Calculated properties

Cu2Al3 (P-3m1), (0001) surface, 10.1 Å film
functional: GGA-PBE
surface energy: 1.21 J/m2

SnSb, thin (100)-oriented layer, thickness t ≈ 15 Å
functional: GGA-PBEsol
calculated band gap: 0.00 eV

Cs2GeCl6 (111) surface (Fm-3m, cubic), thickness t = 17.7 Å
functional: PW91
calculated smallest direct gap: 2.308 eV

rock-salt GeTe (100) surface (Fm-3m, cubic), thickness t = 12.0 Å
functional: LDA
surface energy: 0.30 J/m2

Li2Sb2Se3S (P1, triclinic)
functional: GGA-PBEsol
formation energy: -0.67 eV/atom

cubic BaZrO3 (Pm-3m, cubic), substitutional nickel on the zirconium site, 1/8 substitution
functional: GGA-PBE
lattice constant a: 4.191 Å
mean distance from the doped site to its 6 nearest neighbours: 2.005 Å
change in volume per atom: -2.620 %

α-SnS (Pnma, orthorhombic)
functional: r²SCAN
calculated smallest direct gap: 1.367 eV
expt.: smallest direct gap 1.39 eV (alpha-SnS, orthorhombic Pnma, single crystal, 27 K, spectroscopic ellipsometry)

As2Se3 (R-3m, rhombohedral), two-dimensional crystal, 2 layers thick
functional: r2SCAN+rVV10
calculated smallest direct gap: 0.692 eV
expt.: bulk As2Se3 (phase not stated): smallest direct gap 2.2 eV (single crystal, optical absorption and photoconduction)

Ca2H2ClBr (P4mm), S substituting for Cl, 1 in 4
functional: PBE+D3(BJ)
net spin moment of the cell: 1 μB
largest spin moment on one atom: 0.509 μB

WMoSeTe3 (P3m1, trigonal), neutral vacancy on the tungsten sublattice, 24 atoms per supercell, pure elements as reference
functional: rev-vdW-DF2
formation energy: 2.21 eV

CdSnAs2 (R-3m, rhombohedral), substitutional zinc on the cadmium site, 1/7 substitution
functional: GGA-PBEsol
lattice constant a: 3.975 Å
lattice constant c: 19.23 Å
mean distance from the doped site to its 6 nearest neighbours: 2.681 Å
change in volume per atom: -1.225 %

Ta3C2N (R32, rhombohedral)
functional: LAK
formation energy: -0.57 eV/atom